First-principles data

[DFT (PBE)] Cu2GaAlO4(11-20) surface (P-3m1), 7.3 Å slab (remark: doubtful: it includes the strain energy of another functional's geometry): E_surf = 1.0 J m-2
[DFT (PBEsol)] CoCuAl3(11-20) surface (P3m1), 4.0 Å slab: WF = 4.6 eV
[r2SCAN meta-GGA] AgSe (F-43m), neutral Ag antisite on the Se site (Ag_Se), 32-atom simulation cell: electronic density of states near the Fermi level (within about 0.4 eV) = 0.726 states/eV per atom
[DFT (PBEsol)] La2GaAlO6 (I4/m): min. optical phonon freq. at Γ (imag. as negative) = -62.71 1/cm, average ε_∞ = 4.780
[MACE-MPA-0+D3(BJ) (machine-learned potential)] YScInN3 (P3m1): VRH shear modulus G = 106.0 GPa, Hill-averaged Young's modulus = 264.4 GPa, C11 = 351.0 GPa, C12 = 116.2 GPa, C13 = 90.30 GPa, C33 = 283.3 GPa
[DFT (PBEsol)] MgAg2SnS4 (I-4), Mo on the Sn site (Mo_Sn), 1 in every 4 substituted: unit-cell parameter a = 5.722 Å, c lattice constant = 11.19 Å, avg. dopant–NN distance (4 neighbors) = 2.290 Å, lattice volume change on a per-atom basis = -1.305 %
[DFT (PBEsol)] W2Mo2Ge3Si5 (Pm), neutral Si antisite on the W site (Si_W) (next to 4 Ge and 6 Si), 24-atom simulation cell: electronic density of states near the Fermi level (within about 0.4 eV) = 0.330 states/eV per atom
[DFT (PBE)] BaSeS (Cc): formation enthalpy = -1.4 eV per atom
[optB88-vdW] spinel MgRh2O4: calculated VBM–CBM gap = 1.1 eV
[DFT (PBEsol)] IrCoSi4 (P4/mmm): electronic density of states near the Fermi level (within about 0.2 eV) = 0.352 states/eV per atom
[r2SCAN meta-GGA] In2GaAlP3Sb (Pmm2): mean bond length at the In site for 4-fold coordination = 2.607 Å
[WC] δ-titanium(III) nitride: electronic density of states near the Fermi level (within about 0.4 eV) = 0.414 states/eV per atom
[PBE+D3(BJ)] GeSiO4(100) surface (P-421m), 8.7 Å slab (remark: doubtful: it includes the strain energy of another functional's geometry): E_surf = 1.3 J m-2
[DFT (PBE)] TiCu2Al(110) surface (P4mm), 6.2 Å slab: WF = 4.3 eV
[PET-OMat-S (machine-learned potential)] Ga3SbAs2 (P3m1), neutral Ga vacancy (site 1 of 6), 48-atom cell, from the pure elements: formation energy = 2.7 eV
[MACE-MPA-0 (machine-learned potential)] Ca3CdO4 (Cmmm), P on the O site (P_O) (next to 5 Ca and 1 Cd), 1 in every 16 substituted: substitutional energy = 6.2 eV
[DFT (PBE)] zinc-blende gallium(III) antimonide (F-43m), neutral Ga-site vacancy (V_Ga), Sb-rich environment, 32 atoms per supercell (remark: doubtful): formation energy = 1.3 eV
[r2SCAN meta-GGA] scandium orthoniobate(001) surface (I41/a), 5.3 Å slab: electron affinity = 3.3 eV
[SevenNet-l3i5 (machine-learned potential)] VSiC2 (P3m1), neutral Si vacancy (site 2 of 2), 32-atom cell, from the pure elements: formation energy = 5.5 eV
[PET-OMat-S (machine-learned potential)] B2 caesium chloride(110) surface, 11.5 Å slab: E_surf = 0.1 J m-2
[MS2] SnO2 (P3221), (0001) surface, 6.3 Å film: calculated VBM–CBM gap = 1.6 eV; vs experimental value: bulk SnO2 (P42/mnm): band gap = 3.6 eV (300 K, optical)
[DFT (PBE)] MoSi7C8 (R3m): formation enthalpy = -0.1 eV per atom
[PBE+D3(BJ)] In2Sb2Se3Te3 (Cm), isolated sheet, 2 monolayers: mean nearest-neighbour distance = 2.826 Å, distance between the outermost atomic planes = 16.52 Å, average layer spacing d_avg = 9.492 Å
[PBEsol+SOC] Be2PI (R3m), isolated sheet, 2 monolayers (remark: doubtful): electron affinity = 4.7 eV